tetragonal AgAu9Mn2 (P4/mmm), substitutional Pd on the Au site (PdAu) (site 4 of 4), substituted fraction x = 1/18
functional: DFT-PBEsol
remark: not the ground state
cell length a: 4.066 Å
unit-cell parameter c: 11.96 Å
avg. dopant–NN distance (12 neighbors): 2.837 Å
change in average atomic volume: -0.797 %

cubic Fe13Ge3 (Pm-3m), substitutional Cr on the Fe site (CrFe) (site 4 of 4), 3.85% Cr doping
functional: DFT-PBEsol
remark: doubtful
cell length a: 5.629 Å
avg. dopant–NN distance (8 neighbors): 2.463 Å
change in average atomic volume: 0.106 %

RaAg2SiSe4 (I222)
functional: DFT-r2SCAN
cell length a: 6.946 Å
b-axis lattice constant: 7.450 Å
unit-cell parameter c: 8.494 Å
density ρ: 5.937 g/cm^3
mean distance to the closest neighbouring atom: 2.506 Å
min. internuclear distance: 2.285 Å

La2Pd4As3P (P-4m2)
functional: DFT-r2SCAN
cell length a: 4.447 Å
unit-cell parameter c: 9.767 Å

TiRhPtPd (P-1)
functional: DFT-r2SCAN
cell length a: 3.822 Å
b-axis lattice constant: 3.868 Å
unit-cell parameter c: 3.933 Å
density ρ: 12.91 g/cm^3
mean distance to the closest neighbouring atom: 2.719 Å
average nearest-neighbor distance around Pd (CN = 12): 2.740 Å

orthorhombic Ir2RhW (Amm2), substitutional Au on the Ir site (AuIr) (site 2 of 3), substituted fraction x = 1/16
functional: DFT-r2SCAN
cell length a: 4.395 Å
b-axis lattice constant: 5.505 Å
unit-cell parameter c: 9.521 Å
avg. dopant–NN distance (12 neighbors): 2.765 Å
change in average atomic volume: 0.613 %

cubic BMgO3Rb (P213)
functional: DFT-r2SCAN
cell length a: 6.929 Å

orthorhombic BaCa2MgSe4 (Cmcm), substitutional Cl on the Se site (ClSe) (next to 4 Ca), substituted fraction x = 1/16
functional: DFT-r2SCAN
cell length a: 4.272 Å
b-axis lattice constant: 14.34 Å
unit-cell parameter c: 14.69 Å
avg. dopant–NN distance (4 neighbors): 2.990 Å
change in average atomic volume: -0.560 %

monoclinic AuCsF4 (C2/m), substitutional Pt on the Au site (PtAu) (site 2 of 2), substituted fraction x = 1/4
functional: DFT-r2SCAN
cell length a: 8.600 Å
b-axis lattice constant: 12.59 Å
unit-cell parameter c: 5.403 Å
avg. dopant–NN distance (4 neighbors): 1.908 Å
change in average atomic volume: 0.365 %

Br6Ca2Mn, substitutional S on the Br site (SBr) (next to 2 Ca and 1 Mn) in a sheet, substituted fraction x = 1/18
functional: DFT-r2SCAN
cell length a: 4.099 Å
b-axis lattice constant: 21.29 Å
thickness t measured between outermost atomic centres: 3.272 Å
avg. dopant–NN distance (3 neighbors): 2.578 Å
relative change in area per atom: -1.002 %

trigonal Hf6NO (P-31c), substitutional Zr on the Hf site (ZrHf), 8.33% Zr doping
functional: DFT-r2SCAN
cell length a: 5.570 Å
unit-cell parameter c: 10.31 Å
avg. dopant–NN distance (2 neighbors): 2.268 Å
change in average atomic volume: 0.434 %

trigonal CF2Ho2 (P-3m1)
functional: DFT-PBEsol
cell length a: 3.607 Å
unit-cell parameter c: 6.379 Å
density ρ: 8.775 g/cm^3
mean distance to the closest neighbouring atom: 2.373 Å
min. internuclear distance: 2.345 Å
measured: a = 3.64, c = 6.32 Å (powder XRD)